Computed values

Within r²SCAN+U+rVV10, RbNiWCl₆ (space group Pmc2₁, #26) is found to have a formation enthalpy of -1.28 eV/atom. Within r2SCAN, BaCu₂H (space group P3m1, #156) is found to have a theoretical band gap of 0.00 eV. Within r²SCAN+U, CrF2 (space group P21/c) is found to have a theoretical band gap of 2.27 eV. InAlF₆ (space group Imma, #74) was studied in r2SCAN, where its volume per atom equals 17.3 Å³/atom. Within r²SCAN+rVV10, Ta₈W₃Re₅Se₂ (space group P4mm, #99) is found to have a volume per atom of 16.9 Å³/atom. Within r2SCAN, CsKFe₂Se₄ (space group C2, #5) is found to have a volumetric mass density of 4.01 g/cm3, an energy relative to competing phases of 11 meV/atom and a cohesive energy of the solid of 3.57 eV/atom. BaSe₂ (barium diselenide) (space group I4/mcm, #140) was studied in HSE06, where its magnetization M equals 0.00 Bohr magnetons per atom. C₈H₂₀NCl₅ (space group P4̄2m, #111) was studied in r²SCAN+D4, where its volume per atom equals 10.6 Å³/atom. Within PBE, Zn₂NBr (space group Pnma, #62) is found to have a theoretical lowest direct bandgap of 1.99 eV. Experimentally, Zn2NBr (Pna21) has a band gap of 3.28 eV. Within G₀W₀@r²SCAN, GeSiH₂Cl₆ (space group Pmn2₁, #31) (start: r²SCAN) is found to have a minimum direct G0W0 band gap (r2SCAN starting point) of 8.58 eV and a ΔE_g (direct minus fundamental, G0W0 from r²SCAN) of 0.09 eV. NaCu2GeTe4 (space group I-42m) was studied in r2SCAN, where its theoretical band gap equals 0.00 eV. orthorhombic EuHfO₃ was studied in HSE06, where its theoretical lowest direct bandgap equals 2.44 eV. Within PBE, Ag₂HgSI₂ (space group Cmc2₁, #36) is found to have a theoretical lowest direct bandgap of 1.17 eV. CaIr₃Si₂ (space group Imma, #74) was studied in r2SCAN, where its volumetric mass density equals 11.59 g/cm3, its cohesive energy of the solid equals 6.35 eV/atom and its total density of states (TDOS) at E_F equals 0.30 per eV per atom. Within r2SCAN, La₂Hf₂N₇ (space group C2/m, #12) is found to have a formation enthalpy of -1.10 eV/atom. Within r2SCAN, LiSrVO₄ (lithium strontium vanadate) (space group Pna2₁, #33) is found to have a volumetric mass density of 3.65 g/cm3, an energy relative to competing phases of 20 meV/atom and a cohesive energy of the solid of 5.66 eV/atom. monoclinic Gd2O3 (space group C2/m) was studied in r²SCAN+rVV10, where its magnetization M equals 0.00 Bohr magnetons per atom. Within r²SCAN+rVV10, LuBiF₆ (space group P6̄, #174) is found to have a volumetric mass density of 7.60 g/cm3, an energy relative to competing phases of 43 meV/atom and a cohesive energy of the solid of 5.08 eV/atom. Mn(NH₂)₂ (space group C2/m, #12) was studied in r2SCAN, where its magnetization M equals 0.00 Bohr magnetons per atom. La₂NiNpO₆ (space group P2₁/c, #14) was studied in r2SCAN, where its magnetization M equals 0.00 Bohr magnetons per atom. Within PBE, Y₄OsBr₄ (space group C2/c, #15) (spin-unpolarized) is found to have a volume per atom of 29.4 Å³/atom. Cu₂ZnB₂S₅ (space group P1, #1) was studied in HSEsol, where its magnetization M equals 0.00 Bohr magnetons per atom. Within r²SCAN+D4, Hg3Te2I2 (space group I213) is found to have a magnetization M of 0.00 Bohr magnetons per atom. Within PBE, CsSbCl₆ (caesium hexachloroantimonate) (space group R3̄, #148) is found to have a volume per atom of 34.8 Å³/atom. Within r2SCAN, NaY(CO₃)₂ (sodium yttrium double carbonate) (space group P6̄c2, #188) is found to have a formation enthalpy of -2.25 eV/atom. TmPaO4 (space group P4/mmm) was studied in r2SCAN, where its volumetric mass density equals 10.24 g/cm3. Within r2SCAN, GdRh₂SiB (space group I4mm, #107) is found to have a volumetric mass density of 9.01 g/cm3, an energy relative to competing phases of 63 meV/atom, a cohesive energy of the solid of 6.05 eV/atom and a total density of states (TDOS) at E_F of 0.34 per eV per atom. CBr₄ (tetrabromomethane) (space group I4̄2m, #121) was studied in r²SCAN+rVV10, where its volumetric mass density equals 3.79 g/cm3, its energy relative to competing phases equals 215 meV/atom and its cohesive energy of the solid equals 2.51 eV/atom. Experiment gives CBr4 (C2/c) a density of 3.42 g/cm³. NiSnO2(OH)2 (space group P21/c) was studied in r²SCAN+rVV10, where its largest local moment equals 1.65 Bohr magnetons, its magnetization equals 0.00 T and its lowest energy among non-FM spin configurations, referenced to FM equals -19.6 meV per magnetic atom. Within r²SCAN+U, SrMnSi₂O₆ (space group I4/m, #87) is found to have a theoretical lowest direct bandgap of 2.27 eV. Within r2SCAN, Ga3O3(BO3) (space group P63/m) is found to have a formation enthalpy of -2.18 eV/atom. Within r2SCAN, BaCo2Zn2B (space group P4/mmm) is found to have a magnetization M of 0.00 Bohr magnetons per atom.